As measured, C2N2S3 (Pnma) has a volume of 20.20 Å³/atom (diffraction). According to r2SCAN+D4, C₂N₂S₃ (Pnma, no. 62) has a cell volume per atom of 19.0 Å³ per atom.
At the vdW-DF-cx level, AgGeBr₃ (R3c, no. 161) shows a cell volume per atom of 27.2 Å³ per atom.
At the PBE0 level, BaPbF4 (P21/m) (no spin) shows a cell volume per atom of 17.3 Å³ per atom.
Experimentally, HfSiSe (P4/nmm) has a volume of 18.27 Å³/atom (diffraction). According to r2SCAN, HfSiSe (P4/nmm) has a cell volume per atom of 19.3 Å³ per atom.